Calculated properties

cubic Sc4Ni7Si6 in Im-3m, No. 229 by DFT-PBE => formation energy per atom -0.77 eV atom⁻¹
cubic Ca3In in Fm-3m, No. 225 by DFT (r2SCAN) => formation energy per atom -0.28 eV atom⁻¹
tetragonal CrMoBr6 in P42/m, No. 84 by r²SCAN+U+rVV10 => formation energy per atom -0.90 eV atom⁻¹
orthorhombic K2AgBi in Cmcm, No. 63 by DFT-PBE => formation energy per atom -0.35 eV atom⁻¹
tetragonal NiAlF6 in P4/mmm, No. 123 by r²SCAN+U => formation energy per atom -2.79 eV atom⁻¹
tetragonal Na2MgI4 in I-4, No. 82 by DFT (r2SCAN) => formation energy per atom -1.31 eV atom⁻¹
rhombohedral Hf3Hg in R3m, No. 160 by DFT (r2SCAN) => formation energy per atom -0.05 eV atom⁻¹
orthorhombic Y2Cr3O12 in C222, No. 21 by r²SCAN+U => formation energy per atom -2.33 eV atom⁻¹
orthorhombic LiGeN2 in Pna21, No. 33 by hybrid DFT (HSE06) => formation energy per atom 0.05 eV atom⁻¹
ReNiAl2 in I4/mmm by DFT (r2SCAN) => formation energy per atom -0.34 eV atom⁻¹
monoclinic W4Mo4C3 in P2/m, No. 10 by DFT (r2SCAN) => formation energy per atom 0.01 eV atom⁻¹
cubic Mg2IrSn2 in Pn-3m, No. 224 by DFT-PBE => formation energy per atom -0.12 eV atom⁻¹
Cs2NaLuCl6 double perovskite in Fm-3m, No. 225 by r²SCAN0 => formation energy per atom -2.50 eV atom⁻¹; vs observed: formation enthalpy = -2390 kJ/mol (ideal cryolite (elpasolite), cubic, single crystal, 298 K, solution calorimetry with thermochemical cycle)
trigonal MgHfF6 in P312, No. 149 by PBE0 => formation energy per atom -3.86 eV atom⁻¹
BaBeTiO4 in P63 by DFT (r2SCAN) => formation energy per atom -3.22 eV atom⁻¹
orthorhombic KHgCl3 in Pnma, No. 62 by r²SCAN+rVV10 => formation energy per atom -1.46 eV atom⁻¹; vs observed: KHgCl3 (phase not stated): formation enthalpy = -671.1 kJ/mol
pyr-FeF3 by PBE+U => formation energy per atom -2.63 eV atom⁻¹; vs observed: FeF3 (trigonal, R-3c): formation enthalpy = -1042 kJ/mol
monoclinic CaMgSi2N4 in Pc, No. 7 by DFT (r2SCAN) => formation energy per atom -1.37 eV atom⁻¹
wurtzite LaN by DFT-PBE => formation energy per atom -1.28 eV atom⁻¹; vs observed: LaN (Fm-3m): formation enthalpy = -72 kcal/mol (298 K)
hexagonal Ca2La3Sb3As in P63/mcm, No. 193 by DFT (r2SCAN) => formation energy per atom -1.39 eV atom⁻¹
monoclinic SrZnB2O5 in C2, No. 5 by DFT (r2SCAN) => formation energy per atom -2.61 eV atom⁻¹
monoclinic AgNiF4 in P21/c, No. 14 by r²SCAN+rVV10 => formation energy per atom -1.82 eV atom⁻¹
hexagonal BaNpN2 in P63/mmc, No. 194 by DFT (r2SCAN) => formation energy per atom -1.26 eV atom⁻¹
rhombohedral ScIrF6 in R-3, No. 148 by DFT (r2SCAN) => formation energy per atom -2.88 eV atom⁻¹